Q: What does HSE06 hybrid DFT give for Ba3Te2O9 [R-3c]?
A: The mean atomic volume is 15 Å³/atom.
Experimentally, Ba3Te2O9 (P63/mmc) has a volume of 15.19 Å³/atom (diffraction).

Task: estimate the optB86b-vdW result for BiPd [P4/nmm].
Answer: magnetic moment per atom 0.0 Bohr magnetons per atom

Task: estimate the r2SCAN+rVV10 result for the (1 0 3) facet of CoTe3 [Pnnm] (no spin).
Answer: work function φ 4.9 eV

Task: estimate the r2SCAN+rVV10 result for the (100) surface of Sn3Se [Pmm2].
Answer: work function φ 4.2 eV

Task: estimate the r2SCAN meta-GGA result for MoTaHfC3 [Cmcm].
Answer: bulk modulus 315 GPa

Q: What does r2SCAN meta-GGA give for ordered Ge0.125Si0.875C [R3m]?
A: The mean atomic volume is 11 Å³/atom.

Task: estimate the r2SCAN meta-GGA result for Al4La3SrO12 [P4/mmm].
Answer: G-modulus 112 GPa and elastic modulus (E) 284 GPa

Task: estimate the r2SCAN meta-GGA result for Zr2SnSi3 [Cmcm].
Answer: E_f -0.5 eV atom⁻¹

Task: estimate the r2SCAN+rVV10 result for SeO2 [Ama2].
Answer: E_f -0.7 eV atom⁻¹
In experiments on SeO2 (P42/mbc), the formation enthalpy is -225.4 kJ/mol (298 K).

Task: estimate the r2SCAN meta-GGA result for Pt2NiHf3 [Cmcm].
Answer: density 15.27 g cm⁻³, E_hull (compound itself excluded from the hull) 14 meV per atom, cohesive energy per atom 6.82 eV atom⁻¹ and electronic density of states at the Fermi level N(EF) 0.47 per eV per atom

Task: estimate the HSE06 hybrid DFT result for GaCr3O6 [Pna21].
Answer: maximum local moment m_max 2.39 μB, magnetization 0.00 T and ferromagnetic stabilization energy relative to the lowest competing magnetic order -20 meV per magnetic atom

Task: estimate the DD-RSH-CAM with spin-orbit coupling result for Ba8O15 [C2/m].
Answer: theoretical difference between the lowest direct and fundamental band gaps (E_dir − Eg) in DD-RSH-CAM 0.00 eV